cubic Ag₆Bi₂SC₄O₁₆ (space group Fd-3) by r²SCAN => mass density 5.788 g/cm³, mean nearest-neighbor separation 1.639 Å, a 14.76 Å, average distance from the Ag site to its 6 nearest neighbors 2.506 Å
W₃ZrS₇Se, atomically thin sheet by r²SCAN => WF 5.90 eV
tetragonal ScNiNSe (space group P4/mmm) by r²SCAN (remark: doubtful: a missing or small moment may come from starting with too little spin, or none) => theoretical E_gap 0.00 eV
monoclinic HfTiMo₂Si₈ (space group P2) by SevenNet-0 (machine-learned potential) => bulk modulus B_0 176 GPa
cubic TiVFeCo (space group F-43m), (001) in-plane biaxial strain of +1.6% by r²SCAN (remark: doubtful) => net magnetization 0.43 μB/atom
Hf2Ta3Sb4 (space group Cm) by PET-MAD-S 1.6 (machine-learned potential) => average volume per atom 22.0 Å^3/atom
monoclinic C₈H₄I₂O₂ (space group C2/c) by rVV10 => bulk modulus B_0 15 GPa
rhombohedral Y₄PdNi₂Zn (space group R-3m) by MACE-MPA-0 (machine-learned potential) => E_f -0.49 eV atom⁻¹
Zr3PdNiCuAl3 (space group P-6) by HSE => theoretical E_gap 0.00 eV
orthorhombic W₃MoO₁₂ (space group Pmmm), (010) in-plane biaxial strain of +1.6% by vdW-DF => strain energy per atom 8.876 meV per atom, average in-plane stress (σ_xx + σ_yy)/2 (tensile > 0) 6.131 GPa
trigonal Ga₇AlSe₅S₃ (space group P3m1), (0001) plane strained biaxially by +2.25%, remaining dimensions unchanged by HSE06+D3 => theoretical E_gap 1.80 eV
trigonal CsMoSeO₆ (space group P312) by r²SCAN => E_f -1.51 eV atom⁻¹
triclinic C₄N₅Se₃ (space group P-1), (001) in-plane biaxial strain of +2% by r²SCAN+D3(BJ) => strain energy per atom 1.542 meV per atom, average in-plane stress (σ_xx + σ_yy)/2 (tensile > 0) 0.763 GPa
trigonal NaTiS₂ (space group P-3m1), under 10 GPa by r²SCAN => electronic DOS in a window of about ±0.2 eV centered on the Fermi energy 0.510 states/eV per atom, Fermi velocity averaged over the Fermi surface 3.663 10⁵ m/s
trigonal In₂Al₆P₅As₃ (space group P3m1) by DFT-LDA => electron effective mass m* 0.34 mₑ
orthorhombic Cu₃Ge, +0.8% strain applied along the [010] axis by MACE-MPA-0 (machine-learned potential) => average volume per atom 12.9 Å^3/atom
monoclinic BiAs₃Se₆ (space group P2₁/m), (001) in-plane biaxial strain of +1.5% by r²SCAN => directionally averaged hole effective mass (harmonic mean) 0.682 mₑ, strain energy per atom 2.030 meV per atom, average in-plane stress (σ_xx + σ_yy)/2 (tensile > 0) 0.820 GPa
tetragonal V₄Mo₃Ni (space group P4/mmm) by GGA-PBEsol => 589 nm reflectivity 61.81 %, index of refraction at 589 nm 3.531, k (589 nm) 4.056, index of refraction at 193 nm 0.721, k (193 nm) 2.686
CuAlSSe (space group I212121), +3% biaxial strain in the (010) plane by SevenNet-l3i5 (machine-learned potential) => strain energy per atom 8.750 meV per atom, average in-plane stress (σ_xx + σ_yy)/2 (tensile > 0) 2.270 GPa
Pt5Cu2Ni (space group R-3m) by BEEF-vdW => net magnetization 0.16 μB/atom
rhombohedral Li₂MgHgN₂ (space group R3m) by GGA-PBEsol => c44 71.57 GPa, VRH Poisson's ratio 0.284, longitudinal wave velocity of the polycrystalline aggregate 4.974 km s⁻¹, aggregate shear-wave velocity V_S 2.733 km s⁻¹, Debye temperature from elastic constants 400.4 K
triclinic C₇H₇BrN₂O (space group P-1) by r²SCAN+D3(BJ) => a 7.162 Å, cell parameter along the b axis 7.686 Å, length of lattice vector c 8.241 Å, mass density 1.906 g/cm³, mean nearest-neighbor separation 1.184 Å
tetragonal BaCu₂GeS₄ (space group I-42m) by r²SCAN (remark: doubtful: two programs disagree under PBEsol) => k (589 nm) 0.202, index of refraction at 193 nm 2.486
tetragonal GeS₂ (space group P4₂/nmc), under 4 GPa by HSE06+D3 => average volume per atom 20.2 Å^3/atom [observed: GeS2 (I-42d) at ambient pressure: volume = 22.88 Å³/atom (diffraction)]